Computed values

cobalt ditelluride (CoTe2) (space group Pa-3) | DFT (PBE) | a: 6.332 angstrom | mass density: 8.220 g/cm^3 | average nearest-neighbor distance: 2.608 angstrom | shortest nearest-neighbor distance: 2.608 angstrom; vs lab value: a = 6.318 Å (pyrite, synthesized under high pressure); CoTe2 (marcasite, Pnnm): density = 8 g/cm³ (from X-ray cell)
MoS4W (space group P-6m2) | r2SCAN+rVV10 | theoretical maximum gap around the Fermi energy: 0.900 eV | theoretical energy of the lowest unoccupied state relative to the highest occupied state: 0.900 eV; vs lab value: MoS4W (alloy, P63/mmc): band gap = 1.4 eV (photoluminescence at ambient conditions)
zinc blende cadmium telluride(110) surface, 9.3 Å thick | DFT (PBE) | average nearest-neighbor distance: 2.804 angstrom | slab thickness between the outermost nuclei: 7.466 angstrom | shortest nearest-neighbor distance: 2.798 angstrom
2H-SSeW (space group P63mc), 2D form, 2L | PET-MAD-S 1.6+D3(BJ) (machine-learned potential) | cleaving energy: 0.5 J/m²
S3SeW2 (space group P3m1), vanadium on the W site (site 2 of 4), 25% V doping | HSE06 hybrid DFT | theoretical energy of the lowest unoccupied state relative to the highest occupied state: 0.000 eV | M_tot per cell: 0.965 μ_B | maximum local spin moment: 1.134 μ_B
N2ScY, film with its surfaces parallel to the (110) planes, t_film ≈ 10 Å, surface ∥ parent {100}_cubic, outermost Y → In | DFT (PBE) | average nearest-neighbor distance: 2.250 angstrom | thickness between the outermost atoms: 7.145 angstrom | nearest-neighbor distance between a substituted site and the rest of the film: 2.365 angstrom
Al2Ga3Sb5, film with its surfaces parallel to the (11-20) planes, t_film ≈ 9 Å, surface ∥ parent {110}_cubic, outermost Sb → Bi | HSE06@PBE | ionization potential: 4.5 eV
GeO4Si (space group C2221), In on the Ge site, 1 out of 4 | DFT (PBEsol) | maximum local spin moment: 0.157 μ_B
AlGa3N4 (space group P3m1), neutral N vacancy defect (site 2 of 4), +3% biaxial strain in the (0001) plane, 32-atom supercell | HSE06 hybrid DFT (remark: doubtful) | M_tot per cell: 0.500 μ_B | maximum local spin moment: 0.027 μ_B
tin dioxide (SnO2), film with its surfaces parallel to the (100) planes, ~7 Å thick | DFT-LDA | electron affinity χ: 6.8 eV
In3P2Sb (space group C222) | PET-OMAD-S+D3(BJ) (machine-learned potential) | formation energy per atom: -0.1 eV/atom
IrPtSi2(010) surface (space group P21/m), 5.3 Å thick | SevenNet-l3i5 (machine-learned potential) | surface energy per unit area: 1.6 J/m²
θ-Al2Cu (space group I4/mcm), (101) surface, 7.5 Å film | vdW-DF-cx | N(E) within ~0.2 eV of EF: 0.357 states/eV per atom
N2TaTi(10-10) surface (space group P-3m1), 7.6 Å thick | DFT (PBEsol) (remark: doubtful: it includes the strain energy of another functional's geometry) | surface energy per unit area: 2.1 J/m²
HfZr2S6 (space group P-3m1) | r2SCAN meta-GGA | a: 4.702 angstrom | lattice parameter c: 9.150 angstrom | mass density: 5.245 g/cm^3 | average nearest-neighbor distance: 2.555 angstrom | shortest nearest-neighbor distance: 2.526 angstrom
potassium tetrafluorogallate (KGaF4) (space group I-4m2), (100) facet, 7.4 Å thick | DFT (PBEsol) | electron affinity χ: 3.6 eV